Computed values

formula & space group & system & theory & remark & result & observed \\
\hline
α-FeSO$_{4}$ & Cmcm, #63 & under uniaxial strain of -1.2% in the [100] direction & MACE-MPA-0 (machine-learned potential) & - & E$_{strain}$ 0.487 meV/atom; uniaxial stress (+ tensile, − compressive) -1.046 GPa & - \\
Cd2AsBr & - & isolated sheet, +1.6% in-plane uniaxial strain perpendicular to the shortest lattice vector & PBE & - & E$_{vac}$ − E$_{F}$ 4.55 eV & - \\
AuBe5-type LuCu$_{5}$ & - & biaxially strained by -2% in the (001) plane & PBEsol & - & DOS near E$_{F}$ (about ±0.2 eV) 0.515 states/eV per atom; E$_{strain}$ 5.925 meV/atom; avg. in-plane stress (+ = tension) -3.798 GPa & - \\
Cd2SnZnO4 & Pm & -2.4% biaxial strain in the (001) plane & r2SCAN+D3(BJ) & - & volume 14.5 Å^3/atom & - \\
ordered In$_{0.5}$Al$_{0.5}$P$_{0.5}$As$_{0.5}$ & Pmn2$_{1}$, #31 & - & PBE & - & enthalpy of formation -0.39 eV/atom & - \\
Li$_{2}$MgZrO$_{4}$ & I$\bar{4}$m2, #119 & - & r²SCAN & - & volume 9.9 Å^3/atom & - \\
In5N2As3 & C2 & - & PBEsol & - & volume 22.1 Å^3/atom & - \\
CdGeAs$_{2}$ & Aem2, #39 & biaxially strained by -0.8% in the (100) plane & r²SCAN & - & longest Cd–neighbour distance in the first coordination sphere 2.688 angstrom; out-of-plane strain normal to (100) 0.610 % & - \\
BGaAlSb$_{3}$ & P3m1, #156 & - & PBEsol & - & enthalpy of formation 0.21 eV/atom & - \\
MnIn2O4 & Fd-3m & -1.5% biaxial strain in the (001) plane & PET-OMat-S (machine-learned potential) & without LO-TO splitting & top zone-centre optical mode 560 1/cm & - \\
TlAlH$_{4}$ & C2/c, #15 & - & WC & - & conduction-band effective mass 0.51 mₑ & - \\
zincblende BP & F$\bar{4}$3m, #216 & uniaxial strain ∥ [111]: -4.5%, transverse dimensions constant & HSE06@PBE & - & calculated bandgap energy 1.44 eV & unstrained BP (F-43m): band gap 2.0 eV (300 K) \\
MoSi2-type Hf2Cu & I4/mmm & +1.6% biaxial strain in the (001) plane & PBEsol & without LO-TO splitting & top zone-centre optical mode 162 1/cm & - \\
SbGe2BiSe5 & P3m1 & - & PBEsol & - & DOS near E$_{F}$ (about ±0.2 eV) 0.126 states/eV per atom & - \\
SnSSe & P6$_{3}$mc, #186 & biaxially strained by +0.75% in the (0001) plane & PBE+D3 & - & volume 25.5 Å^3/atom & - \\
moissanite-6H (SiC) & - & initially P63mc, polymorph 2 & r²SCAN & without LO-TO splitting & top zone-centre optical mode 955 1/cm & SiC (3-layer polytype, F-43m): highest zone-centre phonon 795 cm⁻¹ (Raman) \\
Tb2Y4Ni2Ga & Immm & - & PBE & - & volume 24.8 Å^3/atom & - \\
MoVP$_{2}$I$_{2}$ & P$\bar{6}$m2, #187 & at 1.5 GPa & PBEsol & doubtful & total magnetic moment per atom 0.00 μB/atom & - \\
Pb2HfSnO6 & P4mm & +1% biaxial strain in the (001) plane & PET-OMAD-S (machine-learned potential) & - & volume 14.1 Å^3/atom & - \\
Pt & - & biaxially strained by -1% in the (001) plane & PBEsol & - & DOS near E$_{F}$ (about ±0.2 eV) 1.867 states/eV per atom; average Fermi velocity 4.080 10⁵ m/s & - \\
Zn6GaSb & P-6m2 & - & PBE & - & ρ 6.655 g/cc; mean NN distance 2.750 angstrom; unit-cell parameter a 6.348 angstrom; lattice parameter c 4.174 angstrom; mean distance between the zinc site and the 12 closest atoms 2.969 angstrom & - \\
Sr$_{2}$TiSnO$_{6}$ & P4/mmm, #123 & at 4 GPa & r²SCAN & - & ΔV/V -2.135 % & - \\
MnCoSe & F$\bar{4}$3m, #216 & with the lattice vectors of MnCoTe & SevenNet-l3i5 (machine-learned potential) & without LO-TO splitting & top zone-centre optical mode 142 1/cm & - \\
ordered Ga$_{0.5}$Al$_{0.5}$P & P3m1, #156 & biaxially strained by -1.2% in the (11$\bar{2}$0) plane & PBE & - & out-of-plane strain normal to (11$\bar{2}$0) 0.745 % & - \\
YInBN$_{3}$ & I4mm, #107 & - & PBE & doubtful: the gap is so narrow that the bands may be inverted & conduction-band effective mass 0.17 mₑ & - \\
cubic K2SnBr6 & Fm-3m & - & LDA & - & calculated E$_{g}$ (direct) 0.743 eV & - \\
In4SbBi3 & I4mm & - & PBE & - & ρ 8.086 g/cc; mean NN distance 3.105 angstrom & - \\
KLaHf$_{2}$O$_{6}$ & Amm2, #38 & - & PBEsol & - & conduction-band effective mass 0.62 mₑ & - \\
Ni & - & ↑↓↑↓ spin stacking of (001) planes & PBE & - & volume 10.8 Å^3/atom & Ni (Fm-3m): volume 10.94 Å³/atom (293 K, diffraction) \\
rock-salt ZnO & Fm-3m & +1.5% biaxial strain in the (001) plane & rigid-ion Morse (force field) & - & E$_{strain}$ 4.178 meV/atom; avg. in-plane stress (+ = tension) 4.717 GPa & - \\
MnGa$_{2}$As$_{3}$O$_{12}$ & C2, #5 & - & PBE+U & - & enthalpy of formation -1.86 eV/atom & - \\
MgGeO$_{3}$ & P4mm, #99 & at 1.5 GPa & PBE+D3(BJ) & - & calculated bandgap energy 1.38 eV & MgGeO3 (Pbca) at ambient pressure: optical gap 5.68 eV (polycrystal, 295 K, diffuse reflectance) \\